DFT results

At the evGW0@r²SCAN level, dibromogermane (C2/c) shows a calculated energy gap of 7.3 eV.

According to GGA-PBEsol, cubic perovskite potassium zinc fluoride (+1.2% biaxial strain in the (110) plane) has a calculated energy gap of 3.6 eV.

At the r²SCAN+D3(BJ) level, mercurous azide (P2₁/c) (at 2 GPa) (remark: doubtful: two programs disagree under rev-vdW-DF2) shows a calculated energy gap of 2.2 eV.

At the HSE level, Y₄Hf₃ (I4/mmm) (remark: doubtful: it relaxed to a cell whose proportions differ from the given one's by over 8%) shows a calculated energy gap of 0.0 eV.

At the DFT-LDA level, Ca₂CdO₃ (Immm) shows a calculated energy gap of 2.0 eV.

According to HSE, Ta₂Se₃ (P2₁/m) (-0.75% biaxial strain in the (100) plane) has a calculated energy gap of 0.0 eV.

At the GGA-PBEsol level, LuCu₂O₄ (I4₁/a) shows a calculated energy gap of 0.0 eV.

At the HSE12 level, Ga₂S₂Te (R3̄m) shows a calculated energy gap of 0.0 eV.

At the PBEsol0 level, Mg₂Zn₂Se₃Te (P3m1) (on the lattice of Cd2Zn2Se3Te) shows a calculated energy gap of 2.1 eV.

According to M06, magnesium telluride (Fm3̄m) has a calculated energy gap of 1.7 eV. In experiments on MgTe (phase not stated), the band gap is 3.49 eV.

At the HSE06+D3 level, 2H beta-gallium selenide (-0.5% uniaxial strain along [0001]) shows a calculated energy gap of 1.9 eV. In experiments on unstrained GaSe (P63/mmc), the band gap is 2.0 eV.

According to GGA-PBEsol, Ti₃Te₄ (R3̄) has a calculated energy gap of 0.0 eV.

At the HSE level, K₄Ag₃AuZr₂S₈ (C2) (-0.8% uniaxial strain along [001]) shows a calculated energy gap of 2.6 eV.

At the HSE level, DyHO₂ (P2₁/m) (remark: doubtful) shows a calculated energy gap of 5.1 eV.

At the MS2 level, Tl₆OSe₂ (P3̄m1) shows a calculated energy gap of 0.3 eV.

At the HSE level, Ag3Sn5 (Pmmm) shows a calculated energy gap of 0.0 eV.